Calculated properties

At the DFT (PBEsol) level, Al4Ni2CoMn in P4/mmm shows an a-axis lattice constant of 2.872 Å, a cell parameter along the c axis of 5.654 Å, a volumetric mass density of 6.038 g/cm³, an average nearest-neighbor distance of 2.463 Å, an average distance from Mn to its 12 nearest neighbors of 2.585 Å and an average distance from Co to its 12 nearest neighbors of 2.585 Å.
According to DFT (r2SCAN), KSrNb2O6F in Immm has an a-axis lattice constant of 3.861 Å, a lattice constant b of 7.683 Å and a cell parameter along the c axis of 22.41 Å. Measurements on KSrNb2O6F (Immm) find a = 3.86, b = 7.693, c = 22.22 Å (298 K, diffraction, on the paper's own axes).
At the hybrid DFT (HSE06) level, Ag2KSbSe4(100) in I-42m (thickness t = 17.5 Å) shows an ionization potential of 5.48 eV.
At the DFT (r2SCAN) level, mercury at the indium position (Hg_In) in InPdMg5 in P4/mmm (on 1 of 4 sublattice sites) shows a substitutional energy of -0.07 eV.
At the DFT (PBEsol) level, PuCl3 in P63/m (remark: doubtful) shows a density of electronic states g(E) within roughly 0.2 eV on either side of the Fermi level of 2.173 states/eV per atom and a spin polarization near the Fermi level of 100 %.
According to PET-OMat-S (machine-learned potential), Ba2GeTe4 in P21/m has a ΔHf of -1.04 eV per atom.
At the BLYP level, the (311) surface of RhCo3 in Pm-3m (4.3 Å film) (remark: doubtful: it includes the strain energy of another functional's geometry) shows a surface formation energy of 1.77 J/m².
According to HSEsol, TaYN2O(110) in Pmc21 (thickness t = 12.5 Å) (remark: doubtful: it includes the strain energy of another functional's geometry) has a surface formation energy of 1.60 J/m².
At the DFT (PBEsol) level, zinc at the silicon position (Zn_Si) (site 1 of 2) in orthorhombic FeSi2 (on 1 of 16 sublattice sites) (remark: doubtful) shows a net magnetic moment of the simulation cell (spin only) of 0.449 Bohr magnetons and a maximum local spin moment of 0.233 Bohr magnetons.
According to DFT (PBEsol), Al3Ag4(11-20) in R3m (thickness t = 7.3 Å) has a surface formation energy of 1.11 J/m².
At the r2SCAN+rVV10 level, VCu2 in P6/mmm shows a theoretical bandgap energy of 0.00 eV.
At the DFT (LDA) level, CrMnO2F2 in Cmmm shows a net magnetization of 1.17 Bohr magnetons per atom.
According to DFT (r2SCAN), GaAl2P3 in C2/m has a density of electronic states g(E) within roughly 0.4 eV on either side of the Fermi level of 0.357 states/eV per atom.
According to DFT (r2SCAN), Ti2CoS4(100) in C2/m (thickness t = 11.0 Å) has a net magnetization of 0.40 Bohr magnetons per atom.
At the PET-MAD-S 1.6 (machine-learned potential) level, MoTa2O6 in P42/mnm shows a cell volume per atom of 11.5 Å3/atom.
According to GAM, Y3Te2Se(001) in I4/mmm (thickness t = 9.1 Å) has a theoretical bandgap energy of 0.00 eV.
At the MACE-MPA-0 (machine-learned potential) level, ZnCa2O3 in Immm shows a bulk modulus K of 117 GPa.
According to DFT (PBEsol), Al5Co4Mn(110) in P4/mmm (thickness t = 6.0 Å) has a surface formation energy of 2.38 J/m².
At the HSE06+D3(BJ) level, neutral antisite sulfur on the tungsten sublattice (S_W) (site 1 of 2) in MoW2TaS8 in P1 (24-atom cell, chemical potentials of the pure elements) (remark: doubtful: it includes the strain energy of another functional's geometry) shows a formation energy E_f of 4.78 eV.
At the DFT (LDA) level, InScSi2O7 in Imma (remark: doubtful: it includes the strain energy of another functional's geometry) shows a ΔHf of -3.01 eV per atom.
At the MVS level, neutral antisite aluminum on the boron sublattice (Al_B) in Al3Ga2BN6 in R3 (periodic cell with 48 atoms) shows a theoretical largest gap near EF of 4.401 eV and a theoretical energy gap between occupied and unoccupied states of 4.401 eV.
At the DFT (r2SCAN) level, SnZnAsSb(010) in Cc (thickness t = 12.9 Å) shows a surface formation energy of 0.57 J/m².
At the DFT (r2SCAN) level, the (110) surface of Ca2Mg3Y in P4/mmm (8.1 Å film) shows an average nearest-neighbor distance of 3.290 Å, a film thickness (nucleus to nucleus) of 5.701 Å and a min. internuclear distance of 3.181 Å.
According to DFT (PBEsol), CoMnGe(10-10) in P-62m (thickness t = 15.8 Å) has an average nearest-neighbor distance of 2.372 Å, a film thickness (nucleus to nucleus) of 14.43 Å and a min. internuclear distance of 2.284 Å.
At the hybrid DFT (HSE06) level, In substituting for Ge (next to 2 Ni, 2 Pt and 6 Ti) in Ti3Pt2NiGe3 in Imm2 (1 in 12) shows a theoretical largest gap near EF of 0.853 eV and a theoretical energy gap between occupied and unoccupied states of 0.000 eV.
At the r2SCAN+SOC level, a neutral sulfur-site vacancy (V_S) (site 2 of 3) in W3NbS3Se5 in Pm (24-atom cell, chemical potentials of the pure elements) (remark: doubtful: it includes the strain energy of another functional's geometry) shows a formation energy E_f of 3.56 eV.
According to DFT (PBEsol), AlGaBAs3 in Pm has a cell volume per atom of 19.4 Å3/atom.
According to r2SCAN+SOC, B19 WIr in Pmma has a theoretical bandgap energy of 0.00 eV.
According to r2SCAN+SOC, PdPtLa2P2 in P-6m2 has a density of electronic states g(E) within roughly 0.4 eV on either side of the Fermi level of 0.329 states/eV per atom.
At the LDA+U level, VRb2F2Cl4(110) in C2/m (thickness t = 5.6 Å) shows a net magnetization of 0.11 Bohr magnetons per atom.
According to DFT (LDA), the (11-20) surface of CaAu3Zn3 in P63/m (8.3 Å film) (remark: doubtful) has a density of electronic states g(E) within roughly 0.2 eV on either side of the Fermi level of 0.321 states/eV per atom.
According to r2SCAN+D3(BJ), HfTiSnSe5S in Cm has an alloy formation enthalpy from the Cm parent compounds HfTiSnS6 and HfTiSnSe6 of -3.749 meV atom⁻¹.